{"formula": "potassium tritelluride", "sg": "Pnma, #62", "case": "+2.4% shear strain between [010] and [001]", "xc": "BLYP", "hole mass (harmonic mean over directions) [m_e]": 1.343}
{"formula": "β-copper gallium oxide", "xc": "PET-OMat-S (machine-learned potential)", "remark": "without LO-TO splitting", "top optical phonon [cm-1]": 654, "measured": "CuGaO2 (rhombohedral delafossite, R-3m): highest zone-centre phonon 729 cm⁻¹ (Raman spectroscopy)"}
{"formula": "Mo3ReS8", "sg": "Imm2, #44", "case": "+2% biaxial strain in the (010) plane", "xc": "GFN1-xTB (tight binding)", "density of states within about 0.4 eV of the Fermi level [states/eV per atom]": 0.239}
{"formula": "cobalt tantalate", "sg": "C2/m, #12", "xc": "PBEsol", "largest spin moment on one atom [μB]": 2.598}
{"formula": "Zn2STe", "sg": "P3m1, #156", "case": "-0.75% biaxial strain in the (11-20) plane", "xc": "PBEsol", "remark": "doubtful: the gap is so narrow that the bands may be inverted", "hole mass (harmonic mean over directions) [m_e]": 0.225}
{"formula": "LaRh2As2", "sg": "P4/nmm, #129", "case": "-1.5% biaxial strain in the (001) plane", "xc": "PET-OMAD-S (machine-learned potential)", "energy relative to the unstrained cell [meV/atom]": 4.510, "mean in-plane stress, positive in tension [GPa]": -2.486}
{"formula": "delafossite CuAlO2", "sg": "R-3m", "case": "+0.8% biaxial strain in the (0001) plane", "xc": "PBEsol", "remark": "without LO-TO splitting", "top optical phonon [cm-1]": 749, "measured": "unstrained CuAlO2 (delafossite, R-3m): highest zone-centre phonon 767 cm⁻¹ (powder, Raman spectroscopy)"}
{"formula": "Cd2STe", "sg": "P3m1, #156", "case": "+1% biaxial strain in the (0001) plane", "xc": "Stillinger-Weber (force field)", "remark": "without LO-TO splitting", "top optical phonon [cm-1]": 343}
{"formula": "TiTa5Pt6", "sg": "P2/m, #10", "case": "at 12 GPa", "xc": "PBE", "volume [Å³/atom]": 15.6}
{"formula": "CoNi7Ge4Si4", "sg": "Pm, #6", "case": "+2% biaxial strain in the (010) plane", "xc": "r2SCAN", "lattice constant a [Å]": 5.285, "lattice constant b [Å]": 3.264, "lattice constant c [Å]": 11.70, "density [g/cm³]": 7.181, "mean distance to the nearest neighbour [Å]": 2.299, "shortest distance from Si to its first shell of neighbours [Å]": 2.252}
{"formula": "tungsten trioxide", "sg": "P4/nmm, #129", "xc": "r²SCAN+rVV10", "shear modulus (Hill average) [GPa]": 101.6, "Young's modulus (Hill average) [GPa]": 257.9, "energy relative to the P6/mmm structure [meV/atom]": -32.73, "Poisson's ratio (Hill average)": 0.269, "longitudinal speed of sound in a polycrystal [km/s]": 6.820}
{"formula": "ZnSnO2", "sg": "P4/nmm", "xc": "rev-vdW-DF2", "density [g/cm³]": 5.250, "mean distance to the nearest neighbour [Å]": 2.141, "lattice constant a [Å]": 3.942, "mean distance from the Zn site to its 4 nearest neighbours [Å]": 2.012}
{"formula": "CsAg3O2", "sg": "P-3m1, #164", "xc": "HSE06+D3(BJ)", "theoretical smallest direct gap [eV]": 2.651}
{"formula": "SnO", "case": "sheet, +1% biaxial strain in its plane", "xc": "PBEsol", "ionization energy [eV]": 5.48}
{"formula": "NbRh2CuAl8", "sg": "Cmmm", "xc": "MACE-MPA-0 (machine-learned potential)", "bulk modulus [GPa]": 113}
{"formula": "Zn4Se2STe", "sg": "Pm, #6", "case": "-0.75% biaxial strain in the (010) plane", "xc": "PBE+D4", "mean electron mass [m_e]": 0.12}